DFT results

Hf2S2Se4Zr (C2)
functional: rev-vdW-DF2
remark: doubtful: it includes the strain energy of another functional's geometry
formation energy: -1.47 eV per atom

MoS5TeV2 (P3m1)
functional: PBEsol+DMFT
computed band gap: 0.00 eV

scheelite-type LuO4V (I4_1/a)
functional: r2SCAN+rVV10
computed band gap: 3.05 eV
experiment: LuO4V (I41/amd): band gap = 3.8 eV (single crystal)

RbKCaO2 (I4mm)
functional: DFT-PBEsol
remark: without LO-TO splitting
highest zone-center phonon frequency: 507 cm⁻¹

In2Ir2La (I4/mmm)
functional: MACE-MPA-0 (machine-learned potential)
formation energy: -0.25 eV per atom

CrF6Zn (R-3)
functional: DFT (r2SCAN)
remark: without LO-TO splitting
highest zone-center phonon frequency: 644 cm⁻¹

Ca2SnTe3 (Immm), -2% uniaxial strain along [010]
functional: DFT (r2SCAN)
computed band gap: 1.36 eV

AlNbO4 (P2/c)
functional: DFT (r2SCAN)
remark: without LO-TO splitting
highest zone-center phonon frequency: 849 cm⁻¹

Sn2PtS3Te3 (P3m1)
functional: optB86b-vdW
volume: 24.9 Å³ per atom

CuGaV2 (Pmmm)
functional: DFT (r2SCAN)
lowest optical phonon at the zone centre (negative if imaginary): 136.5 cm⁻¹

CdMgTe3Zn (Imm2)
functional: optPBE-vdW
mean electron effective mass: 0.10 electron masses

Al3P2Sb (Imm2)
functional: GAM
remark: doubtful
mean electronic relative permittivity: 8.850
long-wavelength refractive index (mean over directions): 2.975

KYS2 (R-3m), +1% biaxial strain in the (11-20) plane
functional: DFT-PBEsol
energy relative to the unstrained cell: 1.507 meV/atom
mean in-plane stress, positive in tension: 0.950 GPa

Se3Zr (P2_1/m), uniaxially strained by -1% along [010]
functional: HSE06+D3(BJ)
computed smallest direct gap: 0.975 eV
energy relative to the unstrained cell: 0.978 meV/atom
uniaxial stress, positive in tension: -1.384 GPa

ScVO4 (P2/c)
functional: DFT-PBEsol
volume: 10.1 Å³ per atom
experiment: ScVO4 (I41/amd): volume = 11.79 Å³/atom (296 K, diffraction)

PdSe2 (Pbca), -2% uniaxial strain along [100]
functional: DFT-PBEsol
lattice constant a: 6.211 Å
lattice constant b: 6.026 Å
lattice constant c: 6.193 Å
density: 7.575 g/cm³
mean distance to the nearest neighbour: 2.477 Å
shortest distance from Pd to its first shell of neighbours: 2.534 Å
experiment: PdSe2 (Pbca): a = 5.72, b = 5.8, c = 7.67 Å (diffraction, on the paper's own axes); unstrained PdSe2 (distorted pyrite-type orthorhombic, Pbca): density = 6.77 g/cm³